First-principles data

tetragonal WSi2 (I4/mmm) by TPSS => DOS within ~0.2 eV of E_F 0.084 states/eV per atom
ilmenite-type MgSnO3 (R-3), -1.5% biaxial strain in the (0001) plane, other dimensions held by PBEsol => directionally averaged hole effective mass (harmonic mean) 1.721 m0, energy difference ΔE with respect to the unstrained lattice 7.303 meV per atom, direction-averaged in-plane stress σ_ip (positive for tension) -6.621 GPa
HfV2TiSi8 (Cm, monoclinic), +1% isotropic strain within the (001) plane by r2SCAN => volume per atom 14 Å³/atom
CoNi3SiPb3 (Pm, monoclinic) by PBEsol => volume per atom 17 Å³/atom
RhNiAl2 (P4/mmm) by PBE => DOS within ~0.2 eV of E_F 0.436 states/eV per atom, mean Fermi speed 4.658 10⁵ m/s, G_H 78.00 GPa, isotropic Young's modulus in the Voigt–Reuss–Hill (VRH) scheme 203.8 GPa, elastic stiffness constant C11 242.9 GPa, elastic stiffness constant C12 135.9 GPa
WMoSe2Te2 (P3m1, trigonal), -0.5% isotropic strain within the (0001) plane by r²SCAN+rVV10 => electron effective mass 0.45 m0
CuMnSb (I-4m2, tetragonal), uniaxially strained by -3% along [100] by PBE => calculated bandgap energy 0.0 eV; vs observed: unstrained CuMnSb (F-43m): band gap 0 eV (a metal, no gap)
PdPt2 (Immm, orthorhombic), with the lattice vectors of PdNi2 by vdW-DF2 => DOS within ~0.2 eV of E_F 1.507 states/eV per atom, mean Fermi speed 3.838 10⁵ m/s
NbReS3Se (P3m1, trigonal) by PBE+D3(BJ) => formation energy from the elements -0.7 eV/atom
NaFeO2 (C2/m, monoclinic), -1.5% isotropic strain within the (001) plane by PBE => maximum site-projected spin moment 3.764 μ_B, energy difference ΔE with respect to the unstrained lattice 4.537 meV per atom, direction-averaged in-plane stress σ_ip (positive for tension) -4.320 GPa; vs observed: unstrained NaFeO2 (β, Pna21): ordered moment 4.2 μB (for Fe, 290 K)
Nb2S5 (I4/mmm, tetragonal) by SevenNet-0 (machine-learned potential) (remark: without LO-TO splitting) => ω_max(Γ) 489 1/cm
MoSnO4 (Pmn21, orthorhombic) by rSCAN => net spin moment 0.3 Bohr magnetons per atom